Simulation summary

Q: What does r²SCAN+rVV10 give for RuAsP3 in Pc?
A: The cell volume per atom is 16 Å3/atom.

Q: What does r2SCAN give for SnI2 in P42/mnm, no. 136?
A: The cell volume per atom is 44 Å3/atom.

Task: estimate the r²SCAN+rVV10 result for NaCaHgBi in F-43m, no. 216.
Answer: cell volume per atom 27 Å3/atom

Task: estimate the r²SCAN+rVV10 result for MgGa2Se4 in R-3m, no. 166.
Answer: cell volume per atom 24 Å3/atom

Task: estimate the PBEsol result for Rh2Te in Fm-3m, no. 225.
Answer: cell volume per atom 18 Å3/atom

Task: estimate the optB88-vdW result for MoTeSe in R3m, no. 160.
Answer: cell volume per atom 23 Å3/atom

Task: estimate the r2SCAN result for InGa5N6 in Pmc21, no. 26.
Answer: cell volume per atom 12 Å3/atom

Q: What does r²SCANh give for LiSr2Al(CN2)4 in Pban, no. 50?
A: The cell volume per atom is 13 Å3/atom.

Q: What does HSE06 give for Sn2SeS in Pmc21, no. 26?
A: The cell volume per atom is 27 Å3/atom.

Task: estimate the r2SCAN result for Sc2Hf5N7 in R-3m (no spin).
Answer: cell volume per atom 12 Å3/atom

Q: What does r²SCAN+rVV10 give for GeNb2Te4 in P21/c, no. 14?
A: The cell volume per atom is 26 Å3/atom.

Task: estimate the r2SCAN result for V3BN in Cmcm, no. 63.
Answer: cell volume per atom 10 Å3/atom

Task: estimate the r2SCAN result for AgTe3 in I4/mmm, no. 139.
Answer: cell volume per atom 29 Å3/atom
Experimentally, AgTe3 (R3m) has a volume of 28.44 Å³/atom (diffraction).

Q: What does r2SCAN give for PbSnSe4 in P4122?
A: The cell volume per atom is 29 Å3/atom.

Q: What does r²SCAN+rVV10 give for Cs3TaTe4 in Pnma, no. 62?
A: The cell volume per atom is 46 Å3/atom.

Q: What does r2SCAN give for Hf6Po2S in P-3m1, no. 164?
A: The cell volume per atom is 23 Å3/atom.

Task: estimate the r²SCAN+rVV10 result for NbS2 in C2/m, no. 12.
Answer: cell volume per atom 20 Å3/atom

Q: What does r2SCAN give for Ca7Ti3Ta5N15 in P2/m?
A: The cell volume per atom is 12 Å3/atom.

Task: estimate the r2SCAN result for NdMn2Ge2 in I4/mmm, no. 139.
Answer: cell volume per atom 19 Å3/atom

Task: estimate the r2SCAN result for Hf2ReB2 in P4/mbm, no. 127.
Answer: cell volume per atom 13 Å3/atom

Q: What does PBEsol give for Mo3Tc4Ge in Im-3m, no. 229?
A: The cell volume per atom is 14 Å3/atom.

Q: What does r2SCAN give for TaPdPt2 in I4/mmm?
A: The cell volume per atom is 15 Å3/atom.

Task: estimate the r2SCAN result for Fe3Co3Ni2 in P4mm, no. 99.
Answer: cell volume per atom 11 Å3/atom

Task: estimate the r2SCAN result for Fe3Pd in Fm-3m, no. 225.
Answer: cell volume per atom 13 Å3/atom
Experimentally, Fe3Pd (Pm-3m) has a volume of 13.91 Å³/atom (diffraction).

Task: estimate the r2SCAN result for BaCa2Cd4Zn2P6 in C2/m, no. 12.
Answer: cell volume per atom 22 Å3/atom

Q: What does r²SCAN+rVV10 give for BeAlAsSe in R3m?
A: The cell volume per atom is 20 Å3/atom.

Q: What does r²SCAN+rVV10 give for HfZrO4 in P-4m2?
A: The cell volume per atom is 11 Å3/atom.

Q: What does r2SCAN give for BeZn8As6 in Cmm2, no. 35?
A: The cell volume per atom is 19 Å3/atom.

Task: estimate the r²SCAN+rVV10 result for Rb2KTe3 in Pbam, no. 55.
Answer: cell volume per atom 38 Å3/atom

Q: What does r²SCAN+rVV10 give for Cs2Sn2O3 in I213, no. 199?
A: The cell volume per atom is 25 Å3/atom.
Experimentally, Cs2Sn2O3 (Pnma) has a volume of 26.63 Å³/atom (diffraction).

Task: estimate the r2SCAN result for Sr2Pb in P-62m.
Answer: cell volume per atom 40 Å3/atom
Experimentally, Sr2Pb (Pnma) has a volume of 38.47 Å³/atom (diffraction).

Task: estimate the r²SCAN0 result for Rb3ReO5 in P21, no. 4.
Answer: cell volume per atom 22 Å3/atom